Simulation summary

PBEsol gives ZnMgO2 (space group P3m1) (-1.5% biaxial strain in the (0001) plane) a unit cell dimension a of 3.218 Å, a length of lattice vector c of 5.214 Å, a crystallographic density D_x of 4.320 g/cc, an average nearest-neighbor distance of 1.962 Å, a shortest Mg–neighbor distance in the first coordination shell of 1.952 Å and a d_max from Mg to its first coordination shell of 1.980 Å.
PBEsol predicts that Sn4Ru6LaLu (space group P6/mmm) (at 3 GPa) has a unit cell dimension a of 5.621 Å, a length of lattice vector c of 8.242 Å, a crystallographic density D_x of 10.27 g/cc, an average nearest-neighbor distance of 2.723 Å and an average nearest-neighbor distance at the 6-coordinate Sn site of 2.623 Å.
PBE gives AsFeO3 (space group R3m) a unit cell dimension a of 5.600 Å, a length of lattice vector c of 7.403 Å, a crystallographic density D_x of 4.429 g/cc, an average nearest-neighbor distance of 1.867 Å, a shortest O–neighbor distance in the first coordination shell of 1.850 Å and a d_max from O to its first coordination shell of 1.936 Å.
PBEsol predicts that Sr2NiTeO6 (space group I4/m) (remark: not the ground state) has a unit cell dimension a of 5.514 Å, a length of lattice vector c of 8.071 Å, a crystallographic density D_x of 6.192 g/cc and an average nearest-neighbor distance of 2.076 Å. When Sr2NiTeO6 (monoclinic distorted perovskite, C2/m) is measured, the density is 6.15 g/cm³ (X-ray density, X-ray diffraction).
PBEsol predicts that BiMn (space group P63/mmc) has a unit cell dimension a of 4.225 Å, a length of lattice vector c of 5.627 Å, a crystallographic density D_x of 10.07 g/cc and an average nearest-neighbor distance of 2.815 Å. When it is measured, a = 4.29, c = 6.126 Å (NiAs type, 298 K, neutron diffraction) and the density is 9.013 g/cm³ (low-temperature phase (LTP), calculated from unit cell).
PBEsol predicts that Pb5S2Se3 (space group C2/m) has a unit cell dimension a of 14.10 Å, a lattice parameter b of 4.254 Å, a length of lattice vector c of 10.41 Å, a crystallographic density D_x of 8.167 g/cc, an average nearest-neighbor distance of 2.980 Å and a lattice angle β of the conventional cell of 119.5 degrees.
PBEsol predicts that Pb2ZrTiO6 (space group Amm2) has a unit cell dimension a of 4.016 Å, a lattice parameter b of 7.999 Å, a length of lattice vector c of 8.391 Å, a crystallographic density D_x of 8.003 g/cc, an average nearest-neighbor distance of 2.034 Å and a smallest separation between any lead atom and another atom of 2.441 Å.
rev-vdW-DF2 predicts that SnGeSeTe (space group Pmn21) (-1% uniaxial strain along [001]) has a unit cell dimension a of 4.221 Å, a lattice parameter b of 11.85 Å, a length of lattice vector c of 4.426 Å, a crystallographic density D_x of 5.968 g/cc, an average nearest-neighbor distance of 2.762 Å and a shortest Sn–neighbor distance in the first coordination shell of 2.758 Å.
PBEsol predicts that corundum-type In2O3 (space group R-3c) has a unit cell dimension a of 5.501 Å, a length of lattice vector c of 14.50 Å, a crystallographic density D_x of 7.280 g/cc and an average nearest-neighbor distance of 2.125 Å. Measurements on In2O3 (R-3c) find a = 5.49, c = 14.52 Å (corundum type) and a density of 7.3115 g/cm³ (α, corundum).
PBE gives 21R-ZnS a unit cell dimension a of 3.848 Å, a length of lattice vector c of 66.14 Å, a crystallographic density D_x of 4.006 g/cc and an average nearest-neighbor distance of 2.358 Å. In the lab, ZnS (R3m) shows a = 3.82, c = 65.52 Å (21R). In the lab, ZnS (α (hexagonal), P63mc) shows a density of 4.09 g/cm³ (theoretical density).
PBE gives Cd2RhMn (space group Fm-3m) (at 1.5 GPa) a unit cell dimension a of 6.472 Å, a crystallographic density D_x of 9.375 g/cc, an average nearest-neighbor distance of 2.803 Å, a shortest Cd–neighbor distance in the first coordination shell of 2.803 Å, a d_max from Cd to its first coordination shell of 2.803 Å and a volumetric change of -1.381 %.
PBEsol gives CrN (space group I4/mmm) (at 5 GPa) a unit cell dimension a of 2.867 Å, a length of lattice vector c of 4.035 Å, a crystallographic density D_x of 6.609 g/cc, an average nearest-neighbor distance of 2.018 Å, a shortest N–neighbor distance in the first coordination shell of 2.018 Å and a d_max from N to its first coordination shell of 2.027 Å. In the lab, CrN (fcc, Fm-3m) at ambient pressure shows a density of 6.12 g/cm³.
r²SCAN predicts that ScInAl2N4 (space group P4/mmm) has a unit cell dimension a of 3.085 Å, a length of lattice vector c of 8.717 Å, a crystallographic density D_x of 5.398 g/cc and an average nearest-neighbor distance of 2.146 Å.
PBEsol gives NbCrCSi (space group R3m) (at 4.5 GPa) a unit cell dimension a of 2.944 Å, a length of lattice vector c of 19.07 Å, a crystallographic density D_x of 6.439 g/cc, an average nearest-neighbor distance of 2.149 Å, a shortest Cr–neighbor distance in the first coordination shell of 1.935 Å and a d_max from Cr to its first coordination shell of 1.935 Å.
PBE predicts that Ba2LaNbO6 (space group C2/m) has a unit cell dimension a of 10.60 Å, a lattice parameter b of 6.136 Å, a length of lattice vector c of 6.203 Å, a crystallographic density D_x of 6.062 g/cc, an average nearest-neighbor distance of 2.197 Å and a lattice angle β of the conventional cell of 125.1 degrees.
PBE+U gives TlZnVO4 (space group P21) a unit cell dimension a of 8.933 Å, a lattice parameter b of 5.815 Å, a length of lattice vector c of 9.542 Å and a lattice angle β of the conventional cell of 90.50 degrees.
PBEsol predicts that multilayer Ti3C2 MXene has a unit cell dimension a of 3.041 Å, a length of lattice vector c of 14.98 Å, a crystallographic density D_x of 4.640 g/cc, an average nearest-neighbor distance of 2.075 Å, a shortest C–neighbor distance in the first coordination shell of 2.050 Å and a d_max from C to its first coordination shell of 2.174 Å.
PBEsol predicts that wurtzite CdTe has a unit cell dimension a of 4.592 Å, a length of lattice vector c of 7.530 Å, a crystallographic density D_x of 5.797 g/cc, an average nearest-neighbor distance of 2.815 Å, a shortest Cd–neighbor distance in the first coordination shell of 2.815 Å and a d_max from Cd to its first coordination shell of 2.819 Å. Measurements on CdTe (P63mc) find a = 4.57, c = 7.47 Å (wurtzite, 298 K) and a density of 5.9 g/cm³ (wurtzite, 300 K).
PBEsol gives Ga2In3P5 (space group R3m) (-1.5% uniaxial strain along [11-20]) a unit cell dimension a of 4.030 Å, a length of lattice vector c of 49.71 Å, a crystallographic density D_x of 4.597 g/cc, an average nearest-neighbor distance of 2.433 Å, a shortest P–neighbor distance in the first coordination shell of 2.349 Å and a d_max from P to its first coordination shell of 2.544 Å.
PBEsol gives rocksalt SrTe (-3.6% biaxial strain in the (111) plane) a unit cell dimension a of 6.525 Å, a crystallographic density D_x of 5.163 g/cc, an average nearest-neighbor distance of 3.262 Å, a shortest Te–neighbor distance in the first coordination shell of 3.262 Å, a d_max from Te to its first coordination shell of 3.262 Å and a (111) out-of-plane strain of 3.311 %. When unstrained SrTe (NaCl type, Fm-3m) is measured, a = 6.66 Å (298 K). When unstrained SrTe (rock-salt, Fm-3m) is measured, the density is 4.83 g/cm³.
PBEsol gives Al2ScYN4 (space group Pmmm) a unit cell dimension a of 3.122 Å, a lattice parameter b of 4.454 Å, a length of lattice vector c of 6.275 Å, a crystallographic density D_x of 4.640 g/cc and an average nearest-neighbor distance of 2.175 Å.
PBEsol gives AlGa3P4 (space group R3m) a unit cell dimension a of 3.851 Å, a length of lattice vector c of 37.73 Å, a crystallographic density D_x of 3.701 g/cc and an average nearest-neighbor distance of 2.356 Å.
PBEsol predicts that zincblende CuCl has a unit cell dimension a of 5.295 Å, a crystallographic density D_x of 4.429 g/cc, an average nearest-neighbor distance of 2.293 Å, a shortest Cl–neighbor distance in the first coordination shell of 2.293 Å and a d_max from Cl to its first coordination shell of 2.293 Å. Experimentally, CuCl (F-43m) has a = 5.406 Å (γ, cubic, 298 K) and a density of 4.14 g/cm³ (γ, zincblende).
PBE gives Mg3Zn5O8 (space group Imm2) (-0.75% biaxial strain in the (010) plane) a unit cell dimension a of 6.539 Å, a lattice parameter b of 7.969 Å, a length of lattice vector c of 7.842 Å, a crystallographic density D_x of 4.290 g/cc, an average nearest-neighbor distance of 1.963 Å and a shortest O–neighbor distance in the first coordination shell of 1.948 Å.
r²SCAN predicts that Cd2HgZnTe4 (space group P3m1) (P3m1 order with 40% unlike pairs) has a unit cell dimension a of 4.550 Å, a length of lattice vector c of 15.02 Å, a crystallographic density D_x of 6.173 g/cc and an average nearest-neighbor distance of 2.770 Å.
PBEsol gives Pb3Ge2Te5 (space group R-3m) a unit cell dimension a of 4.383 Å, a length of lattice vector c of 54.44 Å, a crystallographic density D_x of 7.728 g/cc, an average nearest-neighbor distance of 3.072 Å, a shortest Pb–neighbor distance in the first coordination shell of 3.194 Å and a d_max from Pb to its first coordination shell of 3.210 Å.
PBE predicts that Mo2InAgO8 (space group I-4) (at 10 GPa) has a unit cell dimension a of 5.057 Å, a length of lattice vector c of 10.92 Å, a crystallographic density D_x of 6.452 g/cc, an average nearest-neighbor distance of 1.881 Å, a shortest O–neighbor distance in the first coordination shell of 1.792 Å and a d_max from O to its first coordination shell of 1.793 Å.
PBE gives AlBiSc2O6 (space group R3) a unit cell dimension a of 5.394 Å, a length of lattice vector c of 14.57 Å, a crystallographic density D_x of 5.724 g/cc, an average nearest-neighbor distance of 2.021 Å, a shortest Sc–neighbor distance in the first coordination shell of 2.064 Å and a d_max from Sc to its first coordination shell of 2.255 Å.
rev-vdW-DF2 predicts that PbZnS2 (space group P4mm) has a unit cell dimension a of 4.851 Å, a length of lattice vector c of 3.855 Å, a crystallographic density D_x of 6.164 g/cc, an average nearest-neighbor distance of 2.559 Å, a shortest Pb–neighbor distance in the first coordination shell of 2.958 Å and a d_max from Pb to its first coordination shell of 3.249 Å.
PBE+U gives Ni2Rb4O5 (space group P21/c) a unit cell dimension a of 7.176 Å, a lattice parameter b of 5.979 Å, a length of lattice vector c of 10.15 Å and a lattice angle β of the conventional cell of 98.70 degrees.
PBEsol predicts that B2 AgMg (space group Pm-3m) has a unit cell dimension a of 3.283 Å, a crystallographic density D_x of 6.203 g/cc, an average nearest-neighbor distance of 2.843 Å, a shortest Mg–neighbor distance in the first coordination shell of 2.843 Å and a d_max from Mg to its first coordination shell of 2.843 Å. When it is measured, a = 3.311 Å (diffraction) and the density is 6.111 g/cm³ (beta', single crystal, 77 K).
PBE predicts that InSc6YN8 (space group Cmmm) has a unit cell dimension a of 6.491 Å, a lattice parameter b of 9.220 Å, a length of lattice vector c of 6.494 Å, a crystallographic density D_x of 5.003 g/cc, an average nearest-neighbor distance of 2.263 Å and a shortest Sc–neighbor distance in the first coordination shell of 2.204 Å.